Calculated properties

At the r2SCAN level, CsCl-type TiZn shows a bulk modulus B_0 of 126 GPa. According to a test of r²SCAN's magnetic order (no splitting calculated), triclinic BaSrYWO₆ (#2) (remark: not an altermagnet) has a mean AM spin splitting at the HSE06 level of 0.000 eV. According to r2SCAN, rhombohedral Fe₆Ga (#166) has a maximum local magnetic moment of 2.77 Bohr magnetons, a net magnetization of 2.13 T, an absolute DOS spin polarization at E_F of 22 % and an E(lowest non-FM order) − E(FM) of 68 meV per magnetic atom. At the r2SCAN level, cubic Y₃RuIn (#221) shows a bulk modulus B_0 of 59 GPa. According to the RPA on formation and cohesion (on r²SCAN's orbitals), perovskite lanthanum indium oxide (remark: from fcc In) has a compound formation energy from RPA total energies of -2.78 eV per atom. At the r2SCAN level, orthorhombic Ti₃GaO (#63) shows a theoretical E_gap of 0.00 eV. In the lab, Ti3GaO (Cmcm) shows a band gap of 0 eV (metallic, no gap). According to DD-r²SCANH with spin-orbit coupling, tetragonal AuGaI₄ (#82) has a theoretical E_gap of 2.95 eV. According to HSE06, rhombohedral Fe₃O₂(O₂)₃ (#166) has a magnetic moment per atom of 0.55 Bohr magnetons per atom.